Computed values

IrGaO4 (I41md) / OFR2 / heat of formation: -1.28 eV/atom
(10-10) BaO surface (No. 194), 3.9 Å thick layer / DFT (PBEsol) / surface energy: 0.39 J m-2
(11-20) LaScO$_{3}$ surface (No. 187), 14.8 Å thick layer / hybrid DFT (HSE06) / calculated E$_{g}$^dir: 2.638 eV; vs experiment: bulk LaScO3 (Pnma): band gap 6.0 eV (onset of optical conductivity)
PdZn$_{8}$ (No. 139), magnesium replacing zinc ($\mathrm{Mg_{Zn}}$) (next to 2 Pd and 10 Zn), 1-in-24 replacement / r2SCAN+D3(BJ)-ATM / density of electronic states g(E) within roughly 0.4 eV on either side of the Fermi level: 0.249 states/eV per atom
(10-10) Sc$_{2}$Ni$_{3}$Si surface (No. 194), 8.6 Å thick layer / DFT (r2SCAN) / workfunction: 3.66 eV
Pd7ZnSb2As2 (C2/m), Al substituting for Zn, 1 in 4 / DFT (r2SCAN) / energy of substitution: -1.25 eV
LuVO$_{4}$ (No. 15), sodium replacing vanadium ($\mathrm{Na_{V}}$), 1-in-4 replacement / PBE0 / calculated widest gap in the density of states around E$_{F}$: 3.688 eV / calculated HOMO-LUMO gap: 3.688 eV / net spin magnetic moment per cell: 4 μ_B / max. atomic spin moment m$_{s}$: 0.702 μ_B; vs experiment: undoped LuVO4 (I41/amd): band gap 3.8 eV (single crystal)
MgSc$_{3}$In$_{2}$, (110)-oriented film, ~8 Å thick, outermost In replaced by Tl / WC / density of electronic states g(E) within roughly 0.2 eV on either side of the Fermi level: 1.344 states/eV per atom
BaGdO$_{3}$ (No. 167) / HSE12s / total magnetic moment per atom: 1.20 μB/atom
orthorhombic NiGe (No. 62) / r2SCAN+rVV10 (remark: doubtful: it includes the strain energy of another functional's geometry) / heat of formation: -0.31 eV/atom
Sc4ZrPd5 (P4/mmm) / DFT (PBEsol) / volume: 17.5 Å^3/atom
(11-20) Ir$_{3}$Co$_{4}$ surface (No. 166), 6.6 Å thick layer / DFT (LDA) (remark: doubtful: it includes the strain energy of another functional's geometry) / surface energy: 3.46 J m-2
HgZn$_{3}$S$_{4}$ (No. 156) / r2SCAN+rVV10 (remark: doubtful: it includes the strain energy of another functional's geometry) / heat of formation: -0.80 eV/atom
NbMoN (No. 129), neutral missing molybdenum atom ($\mathrm{v_{Mo}}$), calculated in a cell of 24 atoms / LAK / density of electronic states g(E) within roughly 0.4 eV on either side of the Fermi level: 0.393 states/eV per atom
ZrTiN2 (I41/amd), neutral Zr-on-Ti antisite, 32-atom cell / DFT (PBEsol) / density of electronic states g(E) within roughly 0.4 eV on either side of the Fermi level: 0.397 states/eV per atom
(100) Pd$_{3}$InSn surface (No. 12), 19.4 Å thick layer / N12 (remark: doubtful: it includes the strain energy of another functional's geometry) / surface energy: 1.02 J m-2
Rh$_{2}$Cd$_{5}$ (No. 55) / DFT (PBEsol) / density of electronic states g(E) within roughly 0.4 eV on either side of the Fermi level: 0.400 states/eV per atom
MoP (No. 156), cadmium replacing molybdenum ($\mathrm{Cd_{Mo}}$), 1-in-18 replacement / DFT (PBEsol) / density of electronic states g(E) within roughly 0.4 eV on either side of the Fermi level: 0.383 states/eV per atom
Fr$_{2}$Tl$_{3}$I$_{5}$ (No. 12), neutral missing thallium atom ($\mathrm{v_{Tl}}$) (5-fold site), pure-element reservoirs, 30-atom supercell / DFT (r2SCAN) / formation enthalpy: 1.99 eV
(100) CuIn$_{2}$PSe$_{2}$ surface (No. 119), 10.3 Å thick layer / DFT (PBEsol) / E$_{vac}$ − E$_{VBM}$: 4.50 eV
Ba6Ni5O15 (R32), Se substituting for Ni (site 2 of 3), 1 in 5 / DFT (r2SCAN) / net spin magnetic moment per cell: 4 μ_B / max. atomic spin moment m$_{s}$: 1.596 μ_B
double perovskite Sr$_{2}$AlNbO$_{6}$, zinc replacing aluminum ($\mathrm{Zn_{Al}}$), 1-in-4 replacement / r2SCAN+D3(BJ) (remark: doubtful) / net spin magnetic moment per cell: 1 μ_B
ScFeSi (No. 189) / DFT (PBEsol) / density of electronic states g(E) within roughly 0.4 eV on either side of the Fermi level: 0.764 states/eV per atom / spin polarisation in the vicinity of the Fermi level: -9.36 % / max. atomic spin moment m$_{s}$: 0.308 μ_B
(100) Ba$_{3}$Pd$_{2}$Ga$_{2}$ surface (No. 71), 4.3 Å thick layer / WC (remark: doubtful: it includes the strain energy of another functional's geometry) / surface energy: 0.75 J m-2
gamma-CuMoO4 (P-1), Fe substituting for Cu (site 1 of 3), 1 in 6 / r2SCAN+rVV10 / net spin magnetic moment per cell: 9 μ_B / max. atomic spin moment m$_{s}$: 3.913 μ_B
(010) Hf$_{3}$Ti$_{2}$In surface (No. 65), 13.2 Å thick layer / hybrid DFT (HSE06) / density of electronic states g(E) within roughly 0.2 eV on either side of the Fermi level: 1.116 states/eV per atom
Zr3S (Cmcm), Br substituting for S, 1 in 6 / DFT (PBEsol) / density of electronic states g(E) within roughly 0.4 eV on either side of the Fermi level: 0.732 states/eV per atom
MgYAu$_{4}$Zn$_{2}$ (No. 166), lutetium replacing yttrium ($\mathrm{Lu_{Y}}$), 1-in-4 replacement / r2SCAN+D3(BJ)-ATM / energy of substitution: 0.21 eV
(001) La$_{3}$Pt$_{4}$Ge$_{2}$ surface (No. 12), 16.5 Å thick layer / r2SCAN+SOC / workfunction: 3.60 eV
(010) Sb$_{2}$Se$_{3}$ surface (No. 11), 6.0 Å thick layer / DFT (LDA) / conduction band minimum below the vacuum level: 4.88 eV; vs experiment: Sb2Se3 (Pnma): electron affinity 4.15 eV
(100) Mo$_{5}$Ag surface (No. 10), 8.0 Å thick layer / r2SCAN+SOC / density of electronic states g(E) within roughly 0.2 eV on either side of the Fermi level: 0.712 states/eV per atom
YCuSTe (P21/c) / r2SCAN+SOC / calculated energy gap: 0.60 eV